Computed values

Q: What does PET-OMat-S (machine-learned potential) give for Co2PdNi4 [R-3m] (+2.4% biaxial strain in the (0001) plane, other dimensions held)?
A: The energy relative to the unstrained cell is 17.66 meV/atom and the mean in-plane stress, positive in tension is 9.634 GPa.

In experiments on unstrained Y2GeO5 (C2/c), the volume is 14.09 Å³/atom (300 K, diffraction).
Q: What does PET-OMAD-S (machine-learned potential) give for yttrium oxyorthogermanate [C2/c] (+0.8% biaxial strain in the (001) plane)?
A: The volume is 14.1 Å³/atom.

Q: What does r2SCAN give for TaMo3N4 [P2/m] (+1.5% uniaxial strain along [001])?
A: The volume is 10.3 Å³/atom.

Task: estimate the GFN1-xTB (tight binding) result for In8P7As [Fmm2] (-1% biaxial strain in the (001) plane).
Answer: volume 26.6 Å³/atom

Task: estimate the rigid-ion Morse (force field) result for MgNiCr4O8 [F-43m] (+3.6% biaxial strain in the (111) plane, other dimensions held).
Answer: energy relative to the unstrained cell 34.09 meV/atom and mean in-plane stress, positive in tension 13.25 GPa

Q: What does GLLB-SC give for KBaTiBiO6 [F-43m] (at 12 GPa)?
A: The computed band gap is 2.60 eV.

Task: estimate the PBEsol result for TaNbN2 [Cm].
Answer: volume 12.7 Å³/atom

Q: What does PBE give for W3Ag [P2/m] (at 7.5 GPa)?
A: The computed band gap is 0.00 eV.

Measurements on SrZnF4 (I41/a) find a refractive index of 1.455 (at 589 nm, mean index of uniaxial crystal).
Q: What does PBEsol give for SrZnF4 [Cmc21]?
A: The lowest optical phonon at the zone centre (negative if imaginary) is 63.72 cm⁻¹, the mean electronic relative permittivity is 2.435 and the long-wavelength refractive index (mean over directions) is 1.560.

Task: estimate the PBE result for Cu15Al4 [P4/mmm] (-1% biaxial strain in the (001) plane).
Answer: volume 12.7 Å³/atom

Task: estimate the PBE+SOC result for Y2PdInSn4 [P4/mmm].
Answer: density of states within about 0.2 eV of the Fermi level 0.478 states/eV per atom

Q: What does PET-OMat-S (machine-learned potential) give for Zr3Ti2Ge3 [P6_3/mcm]?
A: The bulk modulus is 122 GPa.

In the lab, ZnCl2 (phase not stated) shows a refractive index of 1.681 (at 589 nm).
Q: What does PBE+D3(BJ) give for zinc chloride [R-3m]?
A: The lowest optical phonon at the zone centre (negative if imaginary) is 119.6 cm⁻¹, the mean electronic relative permittivity is 3.562, the long-wavelength refractive index (mean over directions) is 1.887 and the birefringence (extraordinary less ordinary index) is -0.192.

Task: estimate the PBE result for MnFe3Ni12 [P4/mmm] (remark: doubtful: it includes the strain energy of another functional's geometry).
Answer: formation energy -0.08 eV/atom

Q: What does SevenNet-0 (machine-learned potential) give for HfZrW2Re2 [Imm2]?
A: The lowest optical phonon at the zone centre (negative if imaginary) is 21.47 cm⁻¹.

Q: What does r2SCAN+rVV10 give for Co3NiSi8 [C2/m] (-3.6% uniaxial strain along [001])?
A: The density of states within about 0.4 eV of the Fermi level is 0.245 states/eV per atom, the energy relative to the unstrained cell is 11.96 meV/atom and the uniaxial stress, positive in tension is -8.799 GPa.